Calculated properties

Formula  Symmetry  System  experiment  Method  Remark  Result
Mo2Se3Te  P3m1  +1.2% biaxial strain in the (0001) plane  -  PBE+D3(BJ)  doubtful: the gap is so narrow that the bands may be inverted  CBM effective mass 0.72 m₀
monoclinic scandium aluminate  C2/c, no. 15  at a pressure of 12 GPa  -  DFT-PBE  -  CBM effective mass 2.19 m₀
cubic hafnium nitride  Fm-3m, no. 225  in the HfC lattice  -  SCAN  -  electronic DOS in a window of about ±0.2 eV centered on the Fermi energy 0.320 states/eV per atom; Fermi-surface average of vF 10.51 10⁵ m/s
cubic Hf-Zr-Mo compound HfZrMo4  F-43m, no. 216  at a pressure of 10 GPa  -  DFT-PBEsol  -  lattice parameter along the a axis 7.403 Å; mass density 10.70 g cm⁻³; mean nearest-neighbor separation 2.768 Å; min. Zr–1NN distance 3.069 Å; distance from zirconium to the furthest atom in its first coordination sphere 3.206 Å; ΔV/V -4.345 %
monoclinic Hf-Zr-Au-Cu compound Hf2Zr2AuCu  C2/m, no. 12  -  -  DFT-PBEsol  -  mean atomic volume 19.3 A^3/atom
trigonal Al3 As5 Ga3 P1  P3m1, no. 156  -  -  PET-OMat-S+D3(BJ) (machine-learned potential)  -  Voigt–Reuss–Hill shear modulus 41.20 GPa; E_Hill 103.8 GPa; elastic constant C11 134.8 GPa; elastic constant C12 45.17 GPa; elastic constant C13 36.00 GPa; elastic constant C33 144.1 GPa
wurtzite InN  P63mc  -  C12 = 104 GPa (298 K); InN (P63mc): C11 = 225 GPa (film, grazing-incidence inelastic x-ray scattering), C13 = 108 GPa (film, grazing-incidence inelastic x-ray scattering), C33 = 265 GPa (film, grazing-incidence inelastic x-ray scattering)  PW91  doubtful  Voigt–Reuss–Hill shear modulus 50.18 GPa; E_Hill 131.4 GPa; elastic constant C11 186.8 GPa; elastic constant C12 86.72 GPa; elastic constant C13 73.62 GPa; elastic constant C33 193.2 GPa
NaLi3H4  Pmmm  +0.75% biaxial strain in the (100) plane  -  mBJ  doubtful  direction-averaged hole mass mh (harmonic mean) 1.661 m₀
trigonal niobium molybdenum nitride NbMoN2  P-3m1, no. 164  -  -  DFT-PBE  -  mass density 8.597 g cm⁻³; mean nearest-neighbor separation 2.201 Å; lattice parameter along the a axis 5.792 Å; lattice constant c 5.767 Å; ⟨dNN⟩ (Nb site, 6-fold coordination) 2.213 Å
monoclinic Al2 Cd1 Se2 Te2  C2, no. 5  -1.5% biaxial strain parallel to (001)  -  LAK  -  calculated bandgap energy 2.35 eV
monoclinic barium strontium indium oxide BaSrIn2O5  Cc, no. 9  under uniaxial strain of +1% in the [100] direction  -  DFT-r2SCAN  doubtful  direction-averaged hole mass mh (harmonic mean) 0.716 m₀
rhombohedral lithium tantalum niobium oxide Li2TaNbO6  R-3, no. 148  +2% biaxial strain parallel to (0001)  -  DFT-PBEsol  -  CBM effective mass 0.59 m₀
orthorhombic Ge1 Hg1 Na2 O4  Pmm2, no. 25  -  -  DFT-PBEsol  -  mass density 6.665 g cm⁻³; mean nearest-neighbor separation 2.095 Å; lattice parameter along the a axis 2.966 Å; cell parameter along the b axis 4.297 Å; lattice constant c 7.491 Å; ⟨dNN⟩ (Hg site, 6-fold coordination) 2.397 Å
hexagonal C2 Hf1 Si1  P6_3mc, no. 186  -  -  DFT-r2SCAN  -  mean atomic volume 13.1 A^3/atom
Ir2ClBr5  Amm2  -  -  DFT-r2SCAN  -  calculated lowest direct band-gap energy E_dir 1.459 eV
orthorhombic strontium lanthanum niobium oxide Sr2LaNbO6  Pmm2, no. 25  +3% biaxial strain parallel to (001)  -  DFT (LDA)  -  calculated lowest direct band-gap energy E_dir 2.333 eV
rhombohedral C2 Si1 Zr1  R3m, no. 160  -  -  DFT-PBEsol  without LO-TO splitting  highest phonon wavenumber at q = 0 (without LO–TO splitting) 763 cm^-1
monoclinic Ge1 O4 Si1  C2, no. 5  -  -  DFT-PBE  -  lattice parameter along the a axis 5.034 Å; cell parameter along the b axis 8.996 Å; lattice constant c 8.551 Å; mass density 2.826 g cm⁻³; mean nearest-neighbor separation 1.669 Å; lattice angle β of the conventional cell 91.65 °
orthorhombic gold bismuth hydride AuBiH4  Cmmm, no. 65  at a pressure of 3 GPa  -  PBE+D3(BJ)  -  lattice parameter along the a axis 6.328 Å; cell parameter along the b axis 6.809 Å; mass density 9.649 g cm⁻³; min. Bi–1NN distance 2.136 Å; distance from bismuth to the furthest atom in its first coordination sphere 2.136 Å; ΔV/V -7.004 %
ScInN2  P3m1  -  -  DFT-HSE06  -  calculated bandgap energy 2.35 eV
Ti3SiO8  C2/m  -  -  DFT-PBE  -  calculated lowest direct band-gap energy E_dir 1.465 eV
rhombohedral scandium yttrium aluminum oxide ScY2AlO6  R3, no. 146  in the ScIn2AlO6 lattice  -  DFT (LDA)  -  calculated lowest direct band-gap energy E_dir 4.719 eV
orthorhombic Nb1 O4 Sb1  Cmmm, no. 65  at a pressure of 8 GPa  -  PET-OMat-S (machine-learned potential)  without LO-TO splitting  highest phonon wavenumber at q = 0 (without LO–TO splitting) 623 cm^-1
MnMoAs2Cl2  Cm  +1.6% biaxial strain in the (001) plane  -  rev-vdW-DF2  -  distance from arsenic to the furthest atom in its first coordination sphere 2.618 Å; out-of-plane strain normal to (001) -2.345 %
Sn3S4Se2  Cm  -2.25% biaxial strain in the (001) plane, other dimensions held  -  r2SCAN+D3(BJ)  -  calculated lowest direct band-gap energy E_dir 1.308 eV
orthorhombic sodium magnesium vanadium oxide NaMgVO4  Cmcm, no. 63  -  -  DFT-PBE  -  E_f -2.59 eV atom⁻¹
alpha-LiAlO2  R-3m  -1% uniaxial strain along [0001]  -  DFT-PBE  -  minimum optical phonon frequency ω_min at the Γ point (imaginary modes negative) 247.6 cm^-1; direction-averaged optical dielectric constant 3.100
Heusler VFe2Al  -  under uniaxial strain of -1.5% in the [001] direction  -  DFT-PBEsol  -  mean atomic volume 11.1 A^3/atom
orthorhombic Ge2 O8 Si1 Sn1  Cmmm, no. 65  under uniaxial strain of -1% in the [100] direction  -  HSE06@PBE  -  calculated lowest direct band-gap energy E_dir 3.726 eV
rhombohedral Cu3 P1 S3  R3c, no. 161  -  -  PET-OMat-S (machine-learned potential)  -  Voigt–Reuss–Hill shear modulus 20.83 GPa; E_Hill 54.27 GPa; elastic constant C11 92.35 GPa; elastic constant C12 47.04 GPa; elastic constant C13 27.52 GPa; elastic constant C33 51.14 GPa
GaSc4N5  I4/m  -  -  HSE03  -  calculated lowest direct band-gap energy E_dir 2.253 eV
tetragonal Cl4 I1 Rb5  P4/mmm, no. 123  -  -  GW (G0W0@PBE)  -  calculated lowest direct band-gap energy E_dir 6.228 eV